Q: What does SCAN+rVV10 give for ZnPtSn (F-43m)?
A: The atomic volume is 18.9 Å³/atom.

Task: estimate the r2SCAN+D3(BJ) result for P (Pa-3) (at 3 GPa).
Answer: atomic volume 13.7 Å³/atom
In the lab, P (Cmce) at ambient pressure shows a volume of 19.03 Å³/atom (293 K, diffraction).

Task: estimate the PET-OMat-S (machine-learned potential) result for AlGa3AsSb3 (P3m1) (+1% biaxial strain in the (0001) plane).
Answer: atomic volume 29.0 Å³/atom

Task: estimate the r2SCAN result for Co$_2$RuAl$_4$ (R3m).
Answer: atomic volume 13.6 Å³/atom

Q: What does r2SCAN give for ZnPd$_2$In (P4/mmm)?
A: The atomic volume is 15.7 Å³/atom.

Q: What does r2SCAN give for Cu$_2$MnHfS$_4$ (Fmm2)?
A: The atomic volume is 20.2 Å³/atom.

Task: estimate the PBEsol result for Mn$_3$Fe$_6$Ni$_4$Pt$_2$ (P$\bar{1}$) (remark: doubtful).
Answer: atomic volume 11.1 Å³/atom

Task: estimate the PBEsol result for CoCu$_2$ (P$\bar{3}$m1) ((0001) biaxial strain, ε = +1.5%).
Answer: atomic volume 11.2 Å³/atom

Q: What does PET-MAD-S 1.6 (machine-learned potential) give for Ba$_2$ZnAsBi (P2$_1$/m)?
A: The atomic volume is 36.2 Å³/atom.

Q: What does PBEsol give for SrCa3Cu4 (P3m1) (+1% uniaxial strain along [1-100])?
A: The atomic volume is 26.8 Å³/atom.

Task: estimate the PET-OMat-S+D3(BJ) (machine-learned potential) result for In4Al2NAs5 (P3m1).
Answer: atomic volume 24.2 Å³/atom

Task: estimate the PET-OMAD-S (machine-learned potential) result for N-Nb$_2$O$_5$ ((100) biaxial strain, ε = +1.5%).
Answer: atomic volume 14.3 Å³/atom
Measurements on unstrained Nb2O5 (C2/c) find a volume of 11.91 Å³/atom (diffraction).